Computed values

rev-vdW-DF2 gives C15 HfV₂ (Fd3̄m, no. 227) a rigidity modulus μ of the isotropic aggregate of 3.03 GPa, an orientation-averaged Young's modulus of 9.03 GPa, a Poisson coefficient ν in the isotropic approximation of 0.490, a C11 of 158 GPa, a C12 of 149 GPa and a C13 of 149 GPa. Measurements on it find a Poisson's ratio of 0.37 (300 K, ultrasonic), a C11 of 128 GPa (Laves C15, 200 K) and a C12 of 102 GPa (Laves C15, 200 K). LAK predicts that tetragonal HfAg (P4/nmm, no. 129) has a formation energy from the elements of 0.01 eV/atom. hybrid DFT (HSE06) gives chalcopyrite LiInTe₂ a unit cell dimension a of 6.469 Å and a unit-cell parameter c of 12.667 Å. Measurements on LiInTe2 (I-42d) find a = 6.419, c = 12.486 Å (tetragonal). r²SCAN+D4 predicts that defect chalcopyrite HgGa₂Se₄ has a calculated direct gap Eg^dir of 1.44 eV. Experiment gives it a smallest direct gap of 1.95 eV (thiogallate, 300 K, optical).